Calculated properties

Ti₂Te₂P, 2D form, two layers, parallel, Te over P by LDA (VWN) → computed band gap 0.00 eV
trigonal NbWS₃Te in P3m1, 1 + 1 superlattice by rev-vdW-DF2 (remark: doubtful) → density of states within about 0.4 eV of the Fermi level 0.513 states/eV per atom
orthorhombic ordered Cd₀.₂₅Hg₀.₂₅Zn₀.₅Se₀.₅Te₀.₅ in Pmm2, 1 + 1 superlattice by GGA-PBEsol → density 6.350 g/cm³, mean distance to the nearest neighbour 2.564 Å, lattice constant a 4.266 Å, lattice constant b 8.619 Å, lattice constant c 6.095 Å, mean distance from Cd to its 4 nearest neighbours 2.704 Å
PtS₂, 2D form by PBE+D3(BJ) → electron affinity 4.52 eV
Al2SeS, sheet, two layers, parallel, Se over S by HSEsol (remark: doubtful) → ionization energy 6.49 eV
monoclinic ordered Hf₀.₅Zr₀.₅SSe in Pm by PBE+D3(BJ) → lattice constant a 5.943 Å, lattice constant b 3.672 Å, lattice constant c 6.354 Å, density 5.890 g/cm³, mean distance to the nearest neighbour 2.582 Å, β of the conventional cell 90.67 °
CuI, 2D form, two layers, parallel, I over Cu by HSE03 → electron affinity 2.52 eV
FeB-type TiSi in Pnma by r²SCAN → lattice constant a 6.510 Å, lattice constant b 3.633 Å, lattice constant c 4.992 Å, density 4.273 g/cm³, mean distance to the nearest neighbour 2.477 Å, mean distance from Ti to its 7 nearest neighbours 2.620 Å; vs lab value: a = 6.55, b = 3.64, c = 4.99 Å (published cell of synthetic TiSi, on the paper's own axes), density 4.21 g/cm³ (X-ray)
SnS2, sheet, two layers, turned 180°, S over S by r2SCAN+D3(BJ) → ionization energy 7.06 eV
trigonal ordered In₀.₇₅Ga₀.₂₅Se₀.₅S₀.₅ in P3m1 by LDA (remark: doubtful: it includes the strain energy of another functional's geometry) → formation energy -0.57 eV per atom
PtO₂, 2D form, two layers, parallel, O over O by HSE06@PBE → electron affinity 5.04 eV
trigonal ScInO₃ in P3m1, 1 + 1 superlattice by GGA-PBEsol (remark: doubtful) → hole mass (harmonic mean over directions) 1.238 m_e